Computed values

FeK₂O₃ in C2/c was studied in r²SCAN+U, where its site magnetic moment (max.) equals 3.12 μB, its magnetic polarization J equals 0.00 T and its ferromagnetic stabilization energy relative to the lowest competing magnetic order equals -61.7 meV per magnetic atom.
Within DFT-r2SCAN, Fe₂Mn₅H₁₃ in P-1 is found to have a site magnetic moment (max.) of 3.69 μB, a magnetic polarization J of 0.00 T, a magnitude of the spin polarisation of the Fermi-level density of states of 0.00 % and a ferromagnetic stabilization energy relative to the lowest competing magnetic order of -167 meV per magnetic atom.
AlCuF₅ in C2/c was studied in r²SCAN+U, where its site magnetic moment (max.) equals 0.82 μB, its magnetic polarization J equals 0.00 T and its ferromagnetic stabilization energy relative to the lowest competing magnetic order equals -1 meV per magnetic atom.
Within r²SCAN+U, MoK₃O₄ in P-1 (remark: the magnetic order is undecided) is found to have a site magnetic moment (max.) of 0.46 μB, a magnetic polarization J of 0.08 T and a ferromagnetic stabilization energy relative to the lowest competing magnetic order of 0.0 meV per magnetic atom.
CuSi₂O₅ in Pnnm was studied in DFT-r2SCAN (remark: the magnetic order is undecided), where its site magnetic moment (max.) equals 0.71 μB, its magnetic polarization J equals 0.11 T and its ferromagnetic stabilization energy relative to the lowest competing magnetic order equals -1 meV per magnetic atom.
Within DFT-r2SCAN, FeCo2Ge2 in Pmma (remark: the magnetic order is undecided) is found to have a site magnetic moment (max.) of 2.75 μB, a magnetic polarization J of 0.67 T, a magnitude of the spin polarisation of the Fermi-level density of states of 46 % and a ferromagnetic stabilization energy relative to the lowest competing magnetic order of 3 meV per magnetic atom.
FeMn₄ in P2₁3 was studied in DFT-r2SCAN, where its site magnetic moment (max.) equals 3.68 μB, its magnetic polarization J equals 0.00 T and its magnitude of the spin polarisation of the Fermi-level density of states equals 0.00 %.
Within DFT-r2SCAN, AlCo₄Fe in C2/m is found to have a site magnetic moment (max.) of 2.99 μB, a magnetic polarization J of 1.65 T, a magnitude of the spin polarisation of the Fermi-level density of states of 60 % and a ferromagnetic stabilization energy relative to the lowest competing magnetic order of 58 meV per magnetic atom.
Within r²SCAN+U, MgVO2 in I41/amd is found to have a site magnetic moment (max.) of 2.19 μB, a magnetic polarization J of 0.00 T and a ferromagnetic stabilization energy relative to the lowest competing magnetic order of -228 meV per magnetic atom.
MnFe₃P₄O₁₆ in Pc was studied in r²SCAN+U, where its site magnetic moment (max.) equals 3.97 μB, its magnetic polarization J equals 0.00 T and its ferromagnetic stabilization energy relative to the lowest competing magnetic order equals -42 meV per magnetic atom.
Cr₅PoTe₄ in I4/m was studied in DFT-r2SCAN, where its site magnetic moment (max.) equals 3.89 μB, its magnetic polarization J equals 0.97 T, its magnitude of the spin polarisation of the Fermi-level density of states equals 100 % and its ferromagnetic stabilization energy relative to the lowest competing magnetic order equals 49 meV per magnetic atom.
Within r²SCAN+U, Pb2NiO4 in P4122 is found to have a site magnetic moment (max.) of 1.70 μB, a magnetic polarization J of 0.00 T and a ferromagnetic stabilization energy relative to the lowest competing magnetic order of -2.1 meV per magnetic atom.
Within DFT-r2SCAN, AlSc₃H in Pm-3m is found to have a site magnetic moment (max.) of 0.36 μB, a magnetic polarization J of 0.33 T, a magnitude of the spin polarisation of the Fermi-level density of states of 33 % and a ferromagnetic stabilization energy relative to the lowest competing magnetic order of 32 meV per magnetic atom.
FeCuSm₂O₆ in P2₁/c was studied in r²SCAN+U (remark: 4f moments left out), where its site magnetic moment (max.) equals 3.78 μB, its magnetic polarization J equals 0.31 T and its ferromagnetic stabilization energy relative to the lowest competing magnetic order equals -135 meV per magnetic atom.
PdCuO₂ in P4₂/mmc was studied in r²SCAN+U, where its site magnetic moment (max.) equals 0.62 μB, its magnetic polarization J equals 0.00 T and its ferromagnetic stabilization energy relative to the lowest competing magnetic order equals -52.2 meV per magnetic atom.
Within DFT-r2SCAN, Ni₃MnTi₂Sb₃ in Imm2 is found to have a site magnetic moment (max.) of 4.08 μB, a magnetic polarization J of 0.37 T, a magnitude of the spin polarisation of the Fermi-level density of states of 13 % and a ferromagnetic stabilization energy relative to the lowest competing magnetic order of 5 meV per magnetic atom.
Within DFT-r2SCAN, CoMn₇ in Im-3m is found to have a site magnetic moment (max.) of 3.70 μB, a magnetic polarization J of 0.60 T, a magnitude of the spin polarisation of the Fermi-level density of states of 19 % and a ferromagnetic stabilization energy relative to the lowest competing magnetic order of -199 meV per magnetic atom.
Measurements on MnSr2O4 (I4/mmm) find an ordered moment of 2.42 μB (K2NiF4 type, for Mn, along c, neutron diffraction). Within r²SCAN+U, MnSr₂O₄ in I4/mmm is found to have a site magnetic moment (max.) of 2.55 μB, a magnetic polarization J of 0.00 T and a ferromagnetic stabilization energy relative to the lowest competing magnetic order of -57 meV per magnetic atom.
Experimentally, MnTe (P63/mmc) has an ordered moment of 5 μB (NiAs type, for Mn). Within r²SCAN+U, alpha-MnTe is found to have a site magnetic moment (max.) of 4.54 μB, a magnetic polarization J of 0.00 T and a ferromagnetic stabilization energy relative to the lowest competing magnetic order of -77 meV per magnetic atom.
Sn₃InMn₈S₁₆ in Pmmm was studied in DFT-r2SCAN, where its site magnetic moment (max.) equals 4.30 μB, its magnetic polarization J equals 0.00 T, its magnitude of the spin polarisation of the Fermi-level density of states equals 0.00 % and its ferromagnetic stabilization energy relative to the lowest competing magnetic order equals -34 meV per magnetic atom.
Within r²SCAN+U, SrCaCrP₂O₈ in P-1 is found to have a site magnetic moment (max.) of 2.99 μB, a magnetic polarization J of 0.00 T and a ferromagnetic stabilization energy relative to the lowest competing magnetic order of -55 meV per magnetic atom.
Within r²SCAN+U, NaCrSe₂O₆ in P3 (remark: the magnetic order is undecided) is found to have a site magnetic moment (max.) of 2.46 μB, a magnetic polarization J of 0.08 T and a ferromagnetic stabilization energy relative to the lowest competing magnetic order of 0.0 meV per magnetic atom.
Within DFT-r2SCAN, LaBa₃Si₄ in Pmm2 (remark: the magnetic order is undecided) is found to have a site magnetic moment (max.) of 0.15 μB, a magnetic polarization J of 0.03 T and a magnitude of the spin polarisation of the Fermi-level density of states of 18 %.
Within DFT-r2SCAN, CuPd₆Fe₂ in Fmmm is found to have a site magnetic moment (max.) of 3.50 μB, a magnetic polarization J of 0.79 T, a magnitude of the spin polarisation of the Fermi-level density of states of 57 % and a ferromagnetic stabilization energy relative to the lowest competing magnetic order of 25 meV per magnetic atom.
Ga₃Co₂Mn₅V₂ in I-4m2 was studied in DFT-r2SCAN, where its site magnetic moment (max.) equals 3.52 μB, its magnetic polarization J equals 0.12 T and its magnitude of the spin polarisation of the Fermi-level density of states equals 33 %.
Within r²SCAN+rVV10, WCrS₄ in P-6m2 is found to have a site magnetic moment (max.) of 1.65 μB, a magnetic polarization J of 0.00 T, a magnitude of the spin polarisation of the Fermi-level density of states of 0.00 % and a ferromagnetic stabilization energy relative to the lowest competing magnetic order of -170 meV per magnetic atom.
Within DFT-r2SCAN, VSnMgO₃F₃ in P2₁ (remark: the magnetic order is undecided) is found to have a site magnetic moment (max.) of 1.48 μB, a magnetic polarization J of 0.23 T and a ferromagnetic stabilization energy relative to the lowest competing magnetic order of 0.0 meV per magnetic atom.
Within DFT-r2SCAN, La2NiRuO6 in P21/c is found to have a site magnetic moment (max.) of 1.57 μB and a ferromagnetic stabilization energy relative to the lowest competing magnetic order of -10.8 meV per magnetic atom.
Within DFT-r2SCAN, Ni₆FeMn₃ in Cm (remark: the magnetic order is undecided) is found to have a site magnetic moment (max.) of 3.55 μB, a magnetic polarization J of 0.00 T and a magnitude of the spin polarisation of the Fermi-level density of states of 0.00 %.
When NiYO3 (monoclinic distorted perovskite, insulating state, P21/c) is measured, the ordered moment is 0.7 μB (powder, for Ni). NiYO₃ in Pbcm was studied in DFT-r2SCAN (remark: the magnetic order is undecided), where its site magnetic moment (max.) equals 0.85 μB, its magnetic polarization J equals 0.00 T and its ferromagnetic stabilization energy relative to the lowest competing magnetic order equals -1 meV per magnetic atom.
CoFe₃Hf₂ in R-3m was studied in DFT-r2SCAN, where its site magnetic moment (max.) equals 2.51 μB, its magnetic polarization J equals 0.96 T, its magnitude of the spin polarisation of the Fermi-level density of states equals 21 % and its ferromagnetic stabilization energy relative to the lowest competing magnetic order equals 123 meV per magnetic atom.
In₃La₄ in I4/mmm was studied in DFT-r2SCAN (remark: the magnetic order is undecided), where its site magnetic moment (max.) equals 0.35 μB, its magnetic polarization J equals 0.10 T, its magnitude of the spin polarisation of the Fermi-level density of states equals 7 % and its ferromagnetic stabilization energy relative to the lowest competing magnetic order equals 3 meV per magnetic atom.